Simulation summary

[a search for hops corrected in HSE06 (with a learned potential, which alone relaxed some or all structures)] tetragonal barium molybdate: migration barrier for interstitial Cu along the easiest path, by HSE06 = 0.567 eV
[r2SCAN+rVV10, against HSE06's band edges] Sb4Se3S3 [Pmc21], interstitial Zn: defect's donor level, below the conduction-band bottom = 0.54 eV, defect's deepest level, from the nearer band edge = 0.54 eV
[r2SCAN] La9Ni5O19 [Fmm2], neutral O vacancy: change of the net moment by a vacancy = 0.00 μB
[the study of doping limits (r2SCAN, against HSE06's band edges)] InN [F-43m]: n-type doping limit below the conduction-band bottom = -2.44 eV, p-type doping limit above the valence-band top = 0.10 eV
[r2SCAN] GdPd [Cmcm]: bulk modulus = 85 GPa
[PBEsol] Cd7Ga [P-6m2]: energy of formation = 0.03 eV/atom
[the study of doping limits (r2SCAN+rVV10, against HSE06's band edges)] Ga4GeSb2Te [I-4]: p-type doping limit above the valence-band top = -0.02 eV, n-type doping limit below the conduction-band bottom = 0.633 eV
[r2SCAN] monazite-type bismuth(III) phosphate [P2_1/c]: volume = 12.4 Å³/atom; vs experiment: BiPO4 (P21/m): volume = 13.44 Å³/atom (diffraction)
[r2SCAN] CaMgSi2As4 [I-4]: volume = 24.0 Å³/atom
[r2SCAN] alpha-gallium germanium telluride: volume = 28.7 Å³/atom
[r2SCAN+rVV10] TlAlTe2 [I4/mcm]: density = 6.52 g/cm³, energy above competing phases = -93 meV/atom, cohesive energy = 3.33 eV/atom
[r2SCAN] PtZnSb [F-43m]: density = 10.69 g/cm³, energy above competing phases = 55 meV/atom, cohesive energy = 3.70 eV/atom, states at Fermi level = 0.33 per eV per atom